DFT results

When a two-dimensional crystal of InSbSeTe2 is calculated with PBE, the lattice parameter along the a axis is 4.225 angstrom, the mean nearest-neighbour (NN) spacing is 2.949 angstrom and the distance between the outermost atomic planes is 6.829 angstrom.
In the lab, InTe (Fm-3m) at ambient pressure shows a volume of 29.22 Å³/atom (diffraction). When rock-salt indium(II) telluride (at p = 2 GPa) is calculated with PET-OMat-S (machine-learned potential), the cell volume per atom is 29.8 Å^3/atom.
As measured, unstrained ZnGeN2 (Pna21) has a volume of 11.40 Å³/atom (diffraction). We ran PBEsol on ZnGeN2 in R3m (-1.6% biaxial strain in the (0001) plane) and found that its cell volume per atom is 11.3 Å^3/atom.
We ran r²SCAN on TiTaGe2Si2 in F222 and found that its cell volume per atom is 15.1 Å^3/atom.
When HfZr3CN3 in P3m1 (+2.25% shear strain between [1-100] and [0001]) is calculated with WC, the density of states N(E) averaged over approximately E_F ± 0.2 eV is 0.270 states/eV per atom.
We ran HSE06+D3(BJ) on a sheet of Al2NCl and found that its calculated E_gap is 3.42 eV.
When Ba2GaFeO4F2 in I4/mmm (on the lattice of Ba2ScGaO4F2) is calculated with LDA, the max. atomic spin moment m_s is 3.512 μB.
When Sr2InTaO6 (P21/c) is measured, the band gap is 3.84 eV (powder, diffuse reflectance). When Sr2InTaO6 in P4/mmm is calculated with HSE06, the calculated minimum direct energy gap is 3.747 eV.
Measurements on BAs (F-43m) find a band gap of 1.8 eV (approximate value). When BAs in P63/mmc is calculated with rVV10, the calculated E_gap is 0.00 eV.
When ordered W0.75Mo0.25STe in Pm (+1% [010] uniaxial strain) is calculated with LDA, the cell volume per atom is 21.3 Å^3/atom.
When InBN2 in P3m1 is calculated with LDA, the calculated E_gap is 0.85 eV.
We ran MACE-MPA-0 (machine-learned potential) on LiBiZr2O6 in C2/m and found that its frequency of the lowest Γ-point optical mode (negative values denote imaginary frequencies) is -104.2 cm⁻¹.